## hexagonal potassium tin antimonide KSnSb in P6_3mc, at the lattice parameters of KSnAs
LDA results
calculated band gap: 0.49 eV
measured: unstrained KSnSb (P63mc): band gap = 0.54 eV (powder, diffuse reflectance)